Calculated properties

BEEF-vdW gives cubic SrCl2 a volume of 30 Å³/atom. Experimentally, it has a volume of 28.30 Å³/atom (diffraction). DFT-LDA gives Cd4MgSeTe4 in I-4m2 a volume of 32 Å³/atom. r2SCAN meta-GGA gives In2CuGa3O6 in C2/m, monoclinic a volume of 12 Å³/atom. HSE06 hybrid DFT gives Zn3S2Te in I-4m2, tetragonal a volume of 23 Å³/atom. PET-MAD-S 1.6 (machine-learned potential) predicts that RbScTe2 in P63/mmc, hexagonal has a volume of 34 Å³/atom. r2SCAN meta-GGA predicts that Be2Hg2STe3 in Pmm2, orthorhombic has a volume of 26 Å³/atom. r²SCAN+SOC predicts that K2H2Se in C2/c has a volume of 23 Å³/atom. r²SCAN50+SOC gives K2CuBi in Cmcm, orthorhombic a volume of 34 Å³/atom. HSE06 hybrid DFT gives Pd3PtPb4 in Pm, monoclinic a volume of 21 Å³/atom. HSE06 hybrid DFT predicts that RbCrF6 in R-3, rhombohedral (biaxially strained by -2.4% in the (0001) plane) has a volume of 16 Å³/atom. DFT (PBEsol) predicts that Ge2STe in Cm (-1% biaxial strain in the (001) plane) has a volume of 22 Å³/atom. r²SCAN+D3(BJ) predicts that Ga2H2IBr3 in P3m1, trigonal has a volume of 20 Å³/atom. DFT-LDA predicts that half-Heusler ScPtSn has a volume of 21 Å³/atom. In the lab, ScPtSn (P-62c) shows a volume of 19.13 Å³/atom (diffraction). MACE-MPA-0 (machine-learned potential) gives TiNbCr4 in F-43m, cubic a volume of 14 Å³/atom. LAK gives InAl2Sn in Fm-3m, cubic a volume of 22 Å³/atom. PET-OMAD-S (machine-learned potential) predicts that SrPtGa2Si in I4mm, tetragonal has a volume of 19 Å³/atom. optPBE-vdW predicts that ScGe2SbSe5 in P3m1, trigonal has a volume of 26 Å³/atom. DFT (PBEsol) gives Y2GaAl in Fm-3m, cubic a volume of 22 Å³/atom. HSE12s gives Mn2CoZn in P4mm, tetragonal (at 10 GPa) (remark: doubtful) a volume of 15 Å³/atom. DFT-LDA gives Hg2CuTi-type Ti2CoSi a volume of 13 Å³/atom. PET-MAD-S 1.6 (machine-learned potential) gives Ca4Po3Te in Pm-3m, cubic a volume of 34 Å³/atom. DFT (PBEsol) gives Ba4AsSe2Br in P2/m, monoclinic a volume of 36 Å³/atom. rigid-ion Morse (force field) predicts that Sr4Ti3O10 in I4/mmm, tetragonal (biaxially strained by +0.5% in the (001) plane) has a volume of 13 Å³/atom. r2SCAN meta-GGA gives ZnAl2O4 spinel in Fd-3m, cubic (uniaxial strain ε = -1.5% along [111]) a volume of 9 Å³/atom. Measurements on unstrained ZnAl2O4 (Fd-3m) find a volume of 9.44 Å³/atom (diffraction).